DFT-PBE predicts that a (11$\bar{2}$0)-oriented surface of ordered In$_{0.5}$Al$_{0.5}$Sb [R3m, rhombohedral] (d$_{slab}$ = 6.8 Å) has a surface energy σ of 0.45 J/m^2.
PBE0@PBE gives SnHfO$_4$ [P2$_1$/m, monoclinic] a calculated minimum direct band gap of 5.109 eV.
DFT-PBE gives a (110)-oriented surface of WGeSi [I4mm, tetragonal] (d$_{slab}$ = 9.2 Å) an average DOS within approximately ±0.2 eV of the Fermi level of 0.571 states/eV per atom.
DFT (LDA) gives an isolated sheet of MoNbS$_2$Se$_2$ [Pm, monoclinic] (layer count 1) (remark: doubtful: it includes the strain energy of another functional's geometry) an E$_f$ of -0.94 eV/atom.
In the lab, undoped PdNa2C2 (P-3m1) shows a smallest direct gap of 2.09 eV (powder, diffuse reflectance). r²SCANh gives boron replacing carbon in PdNa$_2$C$_2$ [P$\bar{3}$m1, trigonal] (sublattice concentration 1/12) (remark: doubtful) a calculated width of the largest electronic gap close to E$_F$ of 0.645 eV, a total spin moment per cell of 1 μB and a maximum atom-resolved spin moment of 0.274 μB.
DFT-PBE gives Be2YN2Br [P-6m2] an E$_f$ of -0.79 eV/atom.
DFT (LDA) gives the (10-11) surface of BaMg2Sb2 [P-3m1] (7.4 Å film) a calculated minimum direct band gap of 1.072 eV.
AM05 predicts that arsenic replacing silicon in CaSrSi [Pnma, orthorhombic] (25% As-doped) (remark: doubtful) has a total spin moment per cell of 0.174 μB and a maximum atom-resolved spin moment of 0.010 μB.